Within SCAN, BaCaPb (No. 129) is found to have a mean atomic volume of 39.7 Å^3/atom.
Within DFT-r2SCAN, Rb₂KCu₃Sb₂ (No. 166) is found to have a mean atomic volume of 30.7 Å^3/atom.
Li₂CdSiS₂Se₂ (No. 5) was studied in DFT-r2SCAN, where its mean atomic volume equals 22.1 Å^3/atom.
Within DFT-HSE06, dicobalt boride (Co₂B) (No. 140) (remark: doubtful) is found to have a mean atomic volume of 8.7 Å^3/atom. Measurements on it find a volume of 8.85 Å³/atom (diffraction).
Within DFT (LDA), BaVNiP2 (I-4m2) (+2% biaxial strain in the (001) plane) is found to have a mean atomic volume of 18.6 Å^3/atom.
Y₄SnSiS₂ (No. 119) was studied in SevenNet-0 (machine-learned potential), where its mean atomic volume equals 24.4 Å^3/atom.
Within optPBE-vdW, alpha-tungsten monoboride (No. 141) is found to have a mean atomic volume of 10.6 Å^3/atom. As measured, it has a volume of 10.27 Å³/atom (diffraction).
Within HISS, IrCu4Ag (P3m1) is found to have a mean atomic volume of 13.4 Å^3/atom.
Within BEEF-vdW, Ag₂SiS₃ (No. 36) is found to have a mean atomic volume of 22.4 Å^3/atom.
Ba₂IrO₄ (No. 139) (under biaxial strain of -1% in the (001) plane) was studied in DFT-PBEsol, where its mean atomic volume equals 14.9 Å^3/atom.
Pd4MnNi4 (I4/mmm) was studied in DFT-r2SCAN, where its mean atomic volume equals 13.0 Å^3/atom.
Within PET-OMat-S+D3(BJ) (machine-learned potential), GaAlSe₃ (No. 36) (uniaxially strained by -1% along [001]) is found to have a mean atomic volume of 23.1 Å^3/atom.
Within MACE-MPA-0 (machine-learned potential), CdSnZn₂Te₄ (No. 12) is found to have a mean atomic volume of 27.1 Å^3/atom.
Within vdW-DF3-opt1, C5H5N3O (P-1) (at 8 GPa) is found to have a mean atomic volume of 7.2 Å^3/atom. Experimentally, C5H5N3O (P-1) at ambient pressure has a volume of 9.55 Å³/atom (10 K, diffraction).
Within DFT-PBEsol, Sc₂SnN (No. 194) is found to have a mean atomic volume of 16.5 Å^3/atom.
Hf₄Pt₇Ge₆ (No. 229) (under 2.5 GPa pressure) was studied in DFT-PBEsol, where its mean atomic volume equals 16.2 Å^3/atom.